Formula	Space group	System	Functional	Mean atomic volume [Å^3/atom]	measured
6H-ZnS	-	started as P63mc (form 2)	GGA-PBEsol	19.2	ZnS (4-layer polytype, P63mc): volume 19.81 Å³/atom (diffraction)
NaCl-type MgTe	-	+0.5% biaxial strain in the (001) plane	GGA-PBEsol	25.9	unstrained MgTe (P63mc): volume 32.42 Å³/atom (diffraction)
trigonal AlSbO4	P3121	+1.5% biaxial strain in the (0001) plane	PBE+D3	15.0	-
trigonal Zn2PI	P3m1	-	GGA-PBEsol	25.1	-
L12 Ni3Si	-	-	LDA	10.1	-
TbSmNi17	R3m	-	GGA-PBE	12.6	-
Ge2STe	Cm	+1% biaxial strain in the (001) plane	GGA-PBEsol	23.0	-
cubic ScAs	F-43m	-	r²SCAN	28.3	ScAs (Fm-3m): volume 20.39 Å³/atom (diffraction)
orthorhombic In2NP	Pmn21	-	PBE+D3(BJ)	20.3	-
orthorhombic NiSn8Sb	C222	-	GGA-PBE	27.4	-
monoclinic ordered Ga0.5Al0.5Sb	Cm	-	MACE-MPA-0 (machine-learned potential)	24.0	-
monoclinic Ta2NbCN2	Pm	+3% biaxial strain in the (100) plane	PET-OMat-S (machine-learned potential)	12.3	-
monoclinic ordered Sn0.25Ge0.75O2	P2	-1% uniaxial strain along [001]	r²SCAN	9.8	-
tetragonal ScAlO3	I4/mcm	at 12 GPa	GGA-PBEsol	8.9	ScAlO3 (Pnma) at ambient pressure: volume 9.30 Å³/atom (283 K, diffraction)
tetragonal SiO2	I41/amd	at 9 GPa	non-SCC DFTB (tight binding)	8.0	SiO2 (P3121) at ambient pressure: volume 12.62 Å³/atom (diffraction)
tetragonal LaMnSi2	P4/mmm	-	GGA-PBEsol	15.9	LaMnSi2 (Cmcm): volume 18.86 Å³/atom (293 K, diffraction)